First-principles data

Within GGA-PBEsol, Cs2GaH4F (P4/mmm) is found to have a single-crystal elastic constant C13 of 12.67 GPa, a single-crystal elastic constant C33 of 66.84 GPa, a single-crystal elastic constant C44 of 13.69 GPa, a median photon energy of the optical transitions of 7.580 eV, a ν_VRH of 0.245 and a longitudinal wave velocity of the polycrystalline aggregate of 3.183 km/s.
CoPtCu3Al3 (P4mm) (on the lattice of CoPtNi3Al3) was studied in r²SCAN, where its single-crystal elastic constant C13 equals 202.0 GPa, its single-crystal elastic constant C33 equals 233.0 GPa, its single-crystal elastic constant C44 equals 150.4 GPa, its maximum local spin moment equals 0.764 μB, its ν_VRH equals 0.338 and its longitudinal wave velocity of the polycrystalline aggregate equals 5.890 km/s.
Within GGA-PBEsol, Mo2FePt9 (P4/mmm, No. 123) (remark: doubtful) is found to have a single-crystal elastic constant C13 of 228.6 GPa, a single-crystal elastic constant C33 of 372.2 GPa, a single-crystal elastic constant C44 of 144.6 GPa, a maximum local spin moment of 3.247 μB, a ν_VRH of 0.324 and a longitudinal wave velocity of the polycrystalline aggregate of 4.762 km/s.
Within DFT-LDA, CdHfN2 (P3m1, No. 156) is found to have a single-crystal elastic constant C13 of 113.7 GPa, a single-crystal elastic constant C33 of 365.3 GPa, a single-crystal elastic constant C44 of 26.56 GPa, a ν_VRH of 0.351, a longitudinal wave velocity of the polycrystalline aggregate of 5.260 km/s and a transverse acoustic velocity vT in polycrystalline form of 2.521 km/s.
V2MnIr9 (P4/mmm) was studied in GGA-PBEsol (remark: not the ground state), where its single-crystal elastic constant C13 equals 228.6 GPa, its single-crystal elastic constant C33 equals 555.7 GPa, its single-crystal elastic constant C44 equals 270.8 GPa, its maximum local spin moment equals 2.855 μB, its ν_VRH equals 0.230 and its longitudinal wave velocity of the polycrystalline aggregate equals 5.764 km/s.
RhCuAl2 (P4/mmm) was studied in GGA-PBEsol, where its single-crystal elastic constant C13 equals 142.2 GPa, its single-crystal elastic constant C33 equals 204.0 GPa, its single-crystal elastic constant C44 equals 111.1 GPa, its ν_VRH equals 0.307, its longitudinal wave velocity of the polycrystalline aggregate equals 6.138 km/s and its transverse acoustic velocity vT in polycrystalline form equals 3.238 km/s.
Within r²SCAN, Mo2FeGaN (P4/mmm) (on the lattice of Cr2FeGaN) (remark: doubtful: a control may not isolate what it is meant to, or may not be quite as described) is found to have a single-crystal elastic constant C13 of 152.3 GPa, a single-crystal elastic constant C33 of 350.9 GPa, a single-crystal elastic constant C44 of 110.9 GPa and a maximum local spin moment of 1.925 μB.
Zr2MnPt9 (P4/mmm, No. 123) was studied in r²SCAN, where its single-crystal elastic constant C13 equals 189.2 GPa, its single-crystal elastic constant C33 equals 326.7 GPa, its single-crystal elastic constant C44 equals 123.4 GPa, its maximum local spin moment equals 4.291 μB, its ν_VRH equals 0.318 and its longitudinal wave velocity of the polycrystalline aggregate equals 4.569 km/s.
Within GGA-PBEsol, TaMoC2 (P-6m2, No. 187) is found to have a single-crystal elastic constant C13 of 167.3 GPa, a single-crystal elastic constant C33 of 828.6 GPa, a single-crystal elastic constant C44 of 172.2 GPa, a ν_VRH of 0.262, a longitudinal wave velocity of the polycrystalline aggregate of 7.133 km/s and a transverse acoustic velocity vT in polycrystalline form of 4.049 km/s.
Within r²SCAN, Ti2InGe (P4/mmm, No. 123) is found to have a single-crystal elastic constant C13 of 73.61 GPa, a single-crystal elastic constant C33 of 200.6 GPa, a single-crystal elastic constant C44 of 64.17 GPa, a ν_VRH of 0.347, a longitudinal wave velocity of the polycrystalline aggregate of 4.958 km/s and a transverse acoustic velocity vT in polycrystalline form of 2.398 km/s.
Within GGA-PBEsol, hexagonal close-packed aluminum is found to have a single-crystal elastic constant C13 of 55.79 GPa, a single-crystal elastic constant C33 of 123.5 GPa, a single-crystal elastic constant C44 of 14.76 GPa, a ν_VRH of 0.366, a longitudinal wave velocity of the polycrystalline aggregate of 6.341 km/s and a transverse acoustic velocity vT in polycrystalline form of 2.913 km/s. When Al (Fm-3m) is measured, the Poisson's ratio is 0.345 (293 K, isotropic aggregate), the longitudinal speed of sound is 6.4 km/s (isotropic material) and the transverse speed of sound is 3.08 km/s (293 K, isotropic solid).
HfCr4Al3 (P4/mmm, No. 123) was studied in r²SCAN, where its single-crystal elastic constant C13 equals 85.91 GPa, its single-crystal elastic constant C33 equals 215.1 GPa, its single-crystal elastic constant C44 equals 125.3 GPa, its maximum local spin moment equals 2.888 μB, its atomic orbital magnetic moment (most magnetic element) equals -0.035 μB and its ν_VRH equals 0.198.
Within r²SCAN, PbBiPO6 (P312, No. 149) is found to have a single-crystal elastic constant C13 of 62.21 GPa, a single-crystal elastic constant C33 of 120.4 GPa, a single-crystal elastic constant C44 of 40.02 GPa, a ν_VRH of 0.330, a longitudinal wave velocity of the polycrystalline aggregate of 4.823 km/s and a transverse acoustic velocity vT in polycrystalline form of 2.429 km/s.
Within r²SCAN, K2InBiI6 (R3, No. 146) is found to have a single-crystal elastic constant C13 of 10.54 GPa, a single-crystal elastic constant C33 of 14.24 GPa, a single-crystal elastic constant C44 of 6.85 GPa, a ν_VRH of 0.351, a longitudinal wave velocity of the polycrystalline aggregate of 2.123 km/s and a transverse acoustic velocity vT in polycrystalline form of 1.018 km/s.
TaPd2Au (I4/mmm, No. 139) (keeping the TaPd2Cu lattice) was studied in GGA-PBEsol, where its single-crystal elastic constant C13 equals 282.8 GPa, its single-crystal elastic constant C33 equals 464.4 GPa, its single-crystal elastic constant C44 equals 166.0 GPa, its ν_VRH equals 0.343, its longitudinal wave velocity of the polycrystalline aggregate equals 5.410 km/s and its transverse acoustic velocity vT in polycrystalline form equals 2.644 km/s.
Within r²SCAN, Fe2AuCo2NiGa2 (P-4m2, No. 115) (remark: doubtful: it relaxed to a cell whose proportions differ from the given one's by over 8%) is found to have a single-crystal elastic constant C13 of 162.1 GPa, a single-crystal elastic constant C33 of 222.8 GPa, a single-crystal elastic constant C44 of 103.2 GPa, a maximum local spin moment of 3.108 μB, a ν_VRH of 0.331 and a longitudinal wave velocity of the polycrystalline aggregate of 4.824 km/s.
HfTiNbSn (P4mm, No. 99) was studied in HSE, where its single-crystal elastic constant C13 equals 95.55 GPa, its single-crystal elastic constant C33 equals 203.1 GPa, its single-crystal elastic constant C44 equals 79.02 GPa, its ν_VRH equals 0.308, its longitudinal wave velocity of the polycrystalline aggregate equals 4.733 km/s and its transverse acoustic velocity vT in polycrystalline form equals 2.495 km/s.
BeMg2Se2Te (P3m1, No. 156) was studied in r²SCAN, where its single-crystal elastic constant C13 equals 32.02 GPa, its single-crystal elastic constant C33 equals 101.3 GPa, its single-crystal elastic constant C44 equals 17.26 GPa, its ν_VRH equals 0.317, its longitudinal wave velocity of the polycrystalline aggregate equals 4.667 km/s and its transverse acoustic velocity vT in polycrystalline form equals 2.417 km/s.
Within r²SCAN, UPSe (P4/nmm) is found to have a single-crystal elastic constant C13 of 58.11 GPa, a single-crystal elastic constant C33 of 120.1 GPa, a single-crystal elastic constant C44 of 47.23 GPa, a maximum local spin moment of 2.280 μB, a ν_VRH of 0.253 and a longitudinal wave velocity of the polycrystalline aggregate of 4.170 km/s. Experiment gives it an ordered moment of 1.35 μB (for U, 4 K, neutron powder diffraction).
Within r²SCAN, Al2Te3 (I41md) is found to have a single-crystal elastic constant C13 of 7.53 GPa, a single-crystal elastic constant C33 of 32.22 GPa, a single-crystal elastic constant C44 of 15.07 GPa, a ν_VRH of 0.238, a longitudinal wave velocity of the polycrystalline aggregate of 3.073 km/s and a transverse acoustic velocity vT in polycrystalline form of 1.802 km/s.
Co4Cu3 (I4/mmm, No. 139) (keeping the Co4Pt3 lattice) was studied in GGA-PBEsol, where its single-crystal elastic constant C13 equals 68.55 GPa, its single-crystal elastic constant C33 equals 111.3 GPa, its single-crystal elastic constant C44 equals 69.52 GPa, its maximum local spin moment equals 1.716 μB, its ν_VRH equals 0.252 and its longitudinal wave velocity of the polycrystalline aggregate equals 4.282 km/s.
Within GGA-PBEsol, Ba3FeTa2O9 (P-3m1, No. 164) is found to have a single-crystal elastic constant C13 of 95.91 GPa, a single-crystal elastic constant C33 of 276.8 GPa, a single-crystal elastic constant C44 of 70.88 GPa, a maximum local spin moment of 3.558 μB, a ν_VRH of 0.284 and a longitudinal wave velocity of the polycrystalline aggregate of 5.698 km/s.
GdPt3Ge (P4mm, No. 99) was studied in GGA-PBEsol, where its single-crystal elastic constant C13 equals 92.09 GPa, its single-crystal elastic constant C33 equals 202.5 GPa, its single-crystal elastic constant C44 equals 39.99 GPa, its maximum local spin moment equals 6.940 μB, its ν_VRH equals 0.319 and its longitudinal wave velocity of the polycrystalline aggregate equals 3.758 km/s.
CaGaAsO (P63mc, No. 186) was studied in HISS, where its single-crystal elastic constant C13 equals 34.81 GPa, its single-crystal elastic constant C33 equals 105.4 GPa, its single-crystal elastic constant C44 equals 31.49 GPa, its ν_VRH equals 0.257, its longitudinal wave velocity of the polycrystalline aggregate equals 5.342 km/s and its transverse acoustic velocity vT in polycrystalline form equals 3.055 km/s.
Within GGA-PBEsol, Mn2V3Pt2Ni3 (P4/mmm, No. 123) is found to have a single-crystal elastic constant C13 of 155.7 GPa, a single-crystal elastic constant C33 of 310.7 GPa, a single-crystal elastic constant C44 of 130.1 GPa, a maximum local spin moment of 3.098 μB, a ν_VRH of 0.289 and a longitudinal wave velocity of the polycrystalline aggregate of 5.357 km/s.
Within HSE, VCu3 (P63/mmc, No. 194) (remark: not the ground state) is found to have a single-crystal elastic constant C13 of 65.27 GPa, a single-crystal elastic constant C33 of 200.3 GPa, a single-crystal elastic constant C44 of 41.62 GPa, a maximum local spin moment of 2.465 μB, a ν_VRH of 0.335 and a longitudinal wave velocity of the polycrystalline aggregate of 4.740 km/s.
Fe9Al2Zn (P-3m1, No. 164) was studied in r²SCAN, where its single-crystal elastic constant C13 equals 80.40 GPa, its single-crystal elastic constant C33 equals 348.3 GPa, its single-crystal elastic constant C44 equals 49.63 GPa, its maximum local spin moment equals 2.643 μB, its ν_VRH equals 0.366 and its longitudinal wave velocity of the polycrystalline aggregate equals 5.759 km/s.
Al6Si5 (R-3c, No. 167) was studied in GGA-PBEsol, where its single-crystal elastic constant C13 equals 48.20 GPa, its single-crystal elastic constant C33 equals 169.3 GPa, its single-crystal elastic constant C44 equals 39.32 GPa, its ν_VRH equals 0.274, its longitudinal wave velocity of the polycrystalline aggregate equals 7.593 km/s and its transverse acoustic velocity vT in polycrystalline form equals 4.237 km/s.
Fe2AlSi (P4/mmm, No. 123) was studied in r²SCAN, where its single-crystal elastic constant C13 equals 147.3 GPa, its single-crystal elastic constant C33 equals 390.3 GPa, its single-crystal elastic constant C44 equals 166.8 GPa, its ν_VRH equals 0.238, its longitudinal wave velocity of the polycrystalline aggregate equals 8.183 km/s and its transverse acoustic velocity vT in polycrystalline form equals 4.798 km/s.
La2PdCu (P4/mmm, No. 123) was studied in r²SCAN, where its single-crystal elastic constant C13 equals 47.86 GPa, its single-crystal elastic constant C33 equals 89.79 GPa, its single-crystal elastic constant C44 equals 13.30 GPa, its ν_VRH equals 0.379, its longitudinal wave velocity of the polycrystalline aggregate equals 3.364 km/s and its transverse acoustic velocity vT in polycrystalline form equals 1.487 km/s.
Within GGA-PBEsol, Pt4Mn3Fe (I4/mmm, No. 139) (keeping the Ni4Mn3Fe lattice) is found to have a single-crystal elastic constant C13 of 427.7 GPa, a single-crystal elastic constant C33 of 582.9 GPa, a single-crystal elastic constant C44 of 294.4 GPa, a maximum local spin moment of 2.312 μB, a ν_VRH of 0.347 and a longitudinal wave velocity of the polycrystalline aggregate of 6.276 km/s.
Within vdW-DF2, LaFAt2 (R3m, No. 160) is found to have a single-crystal elastic constant C13 of 7.04 GPa, a single-crystal elastic constant C33 of 23.18 GPa, a single-crystal elastic constant C44 of 3.98 GPa and a ν_VRH of 0.311.